compound, symmetry, system, theory, result, experiment
PtNiGeSi, Pmn21, -, DFT-PBEsol, a-axis lattice constant 3.550 Å; lattice parameter b 5.426 Å; c lattice constant 5.859 Å; mass density 10.43 g/cm3; average nearest-neighbor distance 2.365 Å; minimum atomic pair distance r_min 2.328 Å, -
AuInTe2, P3m1, "Cd_{In}, 1-in-9 replacement", DFT-PBEsol, energy of substitution -0.58 eV, -
rock-salt NaCl, Fm-3m, -, DFT-PBE, mean atomic volume 23.0 Å3/atom, "volume 22.43 Å³/atom (298 K, diffraction)"
SnSSe, C2/m, -, DFT (LDA), mean atomic volume 23.2 Å3/atom, -
MgMn4O6, P-1, "Ru_{Mn} (site 1 of 2), 1-in-12 replacement", r2SCAN+rVV10, total spin magnetic moment of the cell 1 Bohr magnetons; largest local spin magnetic moment μ_spin 3.856 Bohr magnetons, -
WTiO4, I-4m2, "(100) slab, d_slab = 5.9 Å", DFT-PBE, work function Φ 4.38 eV, -
ordered As2Se2.5S0.5, -, 2D sheet, DFT-PBEsol, VBM depth below vacuum 5.59 eV, -
ScIn3Te4, I-42m, "(100) surface, 8.3 Å film", DFT (LDA), average nearest-neighbor distance 2.902 Å; height difference between the highest and lowest nuclei in the film 7.146 Å; minimum atomic pair distance r_min 2.748 Å, -
RbAu4In2, I4/mcm, -, r2SCAN+SOC, average DOS within approximately ±0.4 eV of the Fermi level 0.345 states/eV per atom, -
RuNi3, Pmmn, "(100) slab, d_slab = 8.2 Å", DFT-PBEsol, γ_surf 2.33 J/m², -
B19 MoIr, -, "(100) slab, d_slab = 6.7 Å", r2SCAN+rVV10, work function Φ 5.03 eV, -
Ba2Ge, Pnma, -, DFT-PBE, mean atomic volume 39.9 Å3/atom, volume 38.42 Å³/atom (diffraction)